Simulation summary

Crystal & Space group & Case & Functional & Remark & Result & observed \\
\hline
WIr & Pnma & - & DFT-PBE & - & formation energy -0.23 eV/atom & - \\
RbNa2AuS2 & C2/c & - & hybrid DFT (HSE06) & - & formation energy -1.00 eV/atom & - \\
Ni₂InOF₅ & I4₁md & - & a study of an altermagnet's splitting in HSE06 (with r2SCAN+U's k-mesh correction) & from a coarse k-mesh & mean altermagnetic splitting in HSE06 0.133 eV & - \\
AgCoF5 & C2/c & - & PBE+U & - & formation energy -1.84 eV/atom & - \\
La₂NiPtO₆ & R3̄ & - & DFT (r2SCAN) & - & bulk modulus 177 GPa & - \\
Ba₂LaTaO₆ & Fm3̄m & - & DFT (r2SCAN) & - & net magnetic moment 0.00 μB/atom & - \\
Cu₂Mn₃O₈ & C2/m & - & r2SCAN+U & - & swelling on filling with Li 5.0 %; mean voltage on filling with Li 2.94 V; mean binding energy of Li in the voids 2.94 eV per atom; Li atoms taken up per formula unit 1; energy above rivals once filled with Li 48 meV per atom & - \\
CrHfF₆ & I4/mmm & - & r2SCAN+rVV10 & - & volume 17.1 Å³/atom & - \\
Tl₂HgGeSe₄ & I4̄2m & - & DFT (r2SCAN) & - & shear modulus 11 GPa; Young's modulus 30 GPa & - \\
IrS2 & Pa-3 & - & DFT-PBE & - & net magnetic moment 0.00 μB/atom & - \\
fcc Fe & Fm3̄m & - & DFT (r2SCAN) & - & net magnetic moment 2.81 μB/atom & Fe (fcc, Fm-3m): saturation moment per atom = 2.5 μB (film, metastable fcc, epitaxial, high-spin, lattice constant 3.65 A) \\
rutile-type VF₂ & - & - & DFT-PBE & - & bulk modulus 96 GPa & - \\
Na₃LaBr₆ & P3̄1c & - & r2SCAN+rVV10 & - & volume 31.8 Å³/atom & - \\
AgAsS2 & R-3m & - & DFT-PBE & - & volume 19.2 Å³/atom & AgAsS2 (R-3): volume = 21.44 Å³/atom (diffraction) \\
Er3NiAl3Si2 & P-62m & - & DFT (r2SCAN) & - & density 7.08 g/cm³; energy above competing phases -35 meV/atom; states at Fermi level 0.38 per eV per atom & - \\
InGaS₃ & Cmc2₁ & - & hybrid DFT (HSE06) & - & theoretical least direct gap 2.92 eV & InGaS3 (P61): band gap = 2.73 eV (imaging spectroscopic ellipsometry) \\
Mn₂Au & P6₂22 & - & DFT-PBE & - & volume 15.3 Å³/atom & Mn2Au (I4/mmm): volume = 15.76 Å³/atom (diffraction) \\
Cs₂Ge₂O₃ & R3̄m & - & r2SCAN+rVV10 & - & density 4.74 g/cm³; energy above competing phases 117 meV/atom; cohesive energy 4.16 eV/atom & - \\
orthorhombic SiS₂ & Ibam & - & HSE06+D3 & - & theoretical band gap 3.75 eV & - \\
Mn2Mo3O8 & R3m & - & r2SCAN+U & - & volume 11.9 Å³/atom & Mn2Mo3O8 (P63mc): volume = 11.48 Å³/atom (293 K, diffraction) \\
NbO₂ & P2₁/c & - & r2SCAN+D4 & - & net magnetic moment 0.00 μB/atom & - \\
Ta₆C₅ & C2/m & - & DFT-PBE & - & formation energy -0.64 eV/atom & - \\
Li2CeSe3 & Cmmm & - & r2SCAN+rVV10 & - & formation energy -1.60 eV/atom & - \\
YFeO3 & R3c & - & DFT (r2SCAN) & - & largest atomic moment 3.76 μB; magnetisation 0.00 T; lead of parallel spins over the best other order -279 meV per magnetic atom & YFeO3 (orthoferrite, Pnma): saturation magnetisation = 0.0106 T (weak net moment of canted antiferromagnet) \\
Cs₂RbMnO₄ & P2₁/m & - & r2SCAN+U & - & volume 22.4 Å³/atom & - \\
Ba₂Pt₃Zn₁₄ & R3̄m & - & DFT (r2SCAN) & - & density 8.85 g/cm³; energy above competing phases 54 meV/atom; cohesive energy 2.56 eV/atom; states at Fermi level 0.34 per eV per atom & - \\
Cu2CrF9 & C2/c & - & r2SCAN+U & - & formation energy -2.15 eV/atom & - \\
beta-NaFeO₂ & - & transition: Néel & r2SCAN+rVV10 fit to orders, mean field & - & mean-field Néel temperature by the fit to orders 1687 K & - \\
Fe₂O₃ & C2/c & - & r2SCAN+U+rVV10 & - & gain of a non-collinear order over the lowest collinear one 0.0 meV per magnetic atom; gain of a non-collinear order with the crystal held 0.0 meV per magnetic atom; gain of a non-coplanar order over the lowest flat or collinear one 0.0 meV per magnetic atom; gain of the lowest order found, collinear or not, over the try's own 0.0 meV per magnetic atom; net moment per magnetic atom with spins free to turn 0.00 μB; magnetisation with spins free to turn 0.00 T & - \\
LuIr₃Be₂ & P6/mmm & - & DFT-PBE & - & bulk modulus 188 GPa & - \\
Co₃RuSb₈ & P2/m & - & DFT (r2SCAN) & - & volume 20.5 Å³/atom & - \\
MgRuSi & P4/nmm & - & DFT (r2SCAN) & - & density 5.10 g/cm³; cohesive energy 4.73 eV/atom; states at Fermi level 0.392 per eV per atom & - \\